Computed values

trigonal Sn6MgLi10F36 in P312, No. 149 was studied in r2SCAN, where its ion-clamped dielectric constant equals 1.74.

monoclinic VTaBaO6 in Pc, No. 7 was studied in r2SCAN, where its ion-clamped dielectric constant equals 4.89, its lowest Γ-point optical vibrational wavenumber equals 56 1/cm, its maximum phonon frequency ω_max at Γ (with NAC) equals 953 1/cm and its mean polar phonon frequency equals 105 1/cm.

Within r2SCAN, monoclinic HgBiSbS4 in Cm, No. 8 is found to have an ion-clamped dielectric constant of 8.91.

Within r2SCAN, tetragonal Li3NaSiO4 in P4_2, No. 77 is found to have an ion-clamped dielectric constant of 2.48, a wavenumber of the softest optical phonon of 36 1/cm, a maximum phonon frequency ω_max at Γ (with NAC) of 1016 1/cm and a Pekar factor 1/ε_∞ − 1/ε_0 of 0.294.

rhombohedral ZnCs2GeCl6 in R3m, No. 160 was studied in r2SCAN, where its ion-clamped dielectric constant equals 2.68.

Within r2SCAN, cinnabar HgTe in P3121 is found to have an ion-clamped dielectric constant of 12.22, a lowest Γ-point optical vibrational wavenumber of 21 1/cm, a maximum phonon frequency ω_max at Γ (with NAC) of 181 1/cm and a mean polar phonon frequency of 33 1/cm. Experimentally, HgTe (F-43m) has an electronic permittivity of 14 (reststrahlen reflectivity).

Within r2SCAN, lithium fluoride is found to have an ion-clamped dielectric constant of 1.99, a lowest Γ-point optical vibrational wavenumber of 319 1/cm and a maximum phonon frequency ω_max at Γ (with NAC) of 659 1/cm. Experiment gives it an electronic permittivity of 1.92 (rocksalt, long-wavelength electronic).

Within r2SCAN, orthorhombic NiBaO2 in Cmcm, No. 63 is found to have an ion-clamped dielectric constant of 5.26.